DFT results

Formula  Symmetry  Case  Functional  Remark  Result  experimental value
SrAgCu<sub>2</sub>Sb<sub>2</sub> (10-10) surface  P-3m1  11.4 Å thick film  PBEsol  -  surface energy 0.9 J/m²  -
Rb2NaAsF6  Fm-3m  neutral As vacancy, 40-atom cell  LDA  -  net spin moment of the cell 1 μB; largest spin moment on one atom 0.419 μB  -
Sr2NiPt5Ga8  Cm  middle pair  rev-vdW-DF2  -  density of states within about 0.4 eV of the Fermi level 0.445 states/eV per atom  -
La5Ag4  C2/m  (010) surface, 6.0 Å film  HSE06  -  calculated band gap 0.0 eV  -
BaMg<sub>5</sub>Ga<sub>2</sub>  Immm  -  HSE06  -  calculated band gap 0.0 eV  -
Fe<sub>2</sub>PtAl<sub>3</sub> (1 1 0) surface  P4/mmm  8.2 Å thick film  LDA  -  density of states within about 0.2 eV of the Fermi level 0.719 states/eV per atom; spin polarisation near the Fermi level -49.82 %; largest spin moment on one atom 1.803 μB  -
MgHfBi  -  (100)-oriented film, thickness ≈ 11 Å, indexed as {110} in the underlying tetragonal cell  LDA  -  work function 3.8 eV  -
NbSn<sub>2</sub> (0 0 1) surface  I4/mmm  4.6 Å thick film  r2SCAN  -  surface energy 1.0 J/m²  -
beta-nickelous oxalate  -  V<sub>O</sub><sup>0</sup> (2-fold site), 28-atom simulation cell  LDA  not the ground state  calculated gap between filled and empty levels 0.076 eV  -
La<sub>2</sub>AuZnSi<sub>2</sub>  P-6m2  K<sub>La</sub>, on 1 of 8 sublattice sites  r2SCAN  -  lattice constant a 4.292 Å; lattice constant c 8.774 Å; mean distance from the doped site to its 12 nearest neighbours 3.372 Å; change in volume per atom 0.662 %  -
CuSbS<sub>2</sub> (copper antimony disulphide)  C2/c  -  PBEsol  -  volume 20 Å³ per atom  CuSbS2 (Pnma): volume = 20.70 Å³/atom (diffraction)
FeIrB  Fdd2  neutral B vacancy, 24-atom cell, from the pure elements  PBEsol  -  defect formation energy 1.8 eV  -
SrPdAs  P63/mmc  -  optB88-vdW  doubtful  density of states within about 0.4 eV of the Fermi level 0.627 states/eV per atom  -
hexagonal dilithium peroxide  -  -  DD-RSH-CAM  -  calculated widest gap near the Fermi level 7.090 eV; calculated gap between filled and empty levels 7.090 eV  optical gap = 3.0 eV (powder, 295 K, UV/Vis diffuse reflectance)
Cs2N3Br  P4/mbm  (100) surface, 12.5 Å film  WC  -  electron affinity 1.2 eV  -
BaPb<sub>2</sub>C<sub>2</sub>O<sub>6</sub>F<sub>2</sub>  R-3m  free-standing 2D crystal, thickness of 3 layers  HSE06  -  calculated smallest direct gap 5.320 eV  -
URuGa5  P4/mmm  Au substituting for Ru, 25% Au  TM  not the ground state; doubtful: the cells may be in different spin or electronic states, so their differences needn't come from the stated change  net spin moment of the cell 6.688 μB  -
IrPtSi (1 1 0) surface  F-43m  11.9 Å thick film  LDA  doubtful: it includes the strain energy of another functional's geometry  surface energy 2.4 J/m²  -
MgLa<sub>2</sub>Cu<sub>3</sub>Zn<sub>4</sub>  P-4m2  Cu<sub>Mg</sub><sup>0</sup>, 40-atom simulation cell  r2SCAN+SOC  -  density of states within about 0.4 eV of the Fermi level 0.672 states/eV per atom  -
Li<sub>3</sub>MoO<sub>3</sub>F<sub>3</sub>  R3  -  PBEsol  -  shear modulus (Hill average) 34.82 GPa; Young's modulus (Hill average) 88.30 GPa; elastic constant C11 117.5 GPa; elastic constant C12 40.77 GPa; elastic constant C13 32.54 GPa; elastic constant C33 123.7 GPa  -
Fe<sub>2</sub>P<sub>2</sub>O<sub>7</sub> (iron(II) diphosphate)  C2/m  (0 1 0)-oriented surface, 4.0 Å thick film  optPBE-vdW  -  electron affinity 4.6 eV  -
ScZrTi<sub>2</sub>P<sub>2</sub>  I4mm  -  PBEsol+DMFT  -  largest lasting moment of a d shell in the paramagnet 0.228 μB; largest instantaneous moment of a d shell 1.647 μB; mass enhancement of the quasiparticles 1.167  -
Zr<sub>2</sub>VS<sub>4</sub>Te<sub>2</sub>  Cm  Li<sub>i</sub><sup>0</sup>, 27-atom supercell, referenced to the pure elements  SevenNet-l3i5 (machine-learned potential)  doubtful: it includes the strain energy of another functional's geometry  defect formation energy -2.1 eV  -
In<sub>2</sub>S<sub>3</sub> (indium sulphide)  Imm2  (1 1 0)-oriented surface, 11.2 Å thick film  HISS  -  calculated smallest direct gap 3.300 eV  bulk In2S3 (β, I41/amd): smallest direct gap = 2.0 eV (300 K, optical)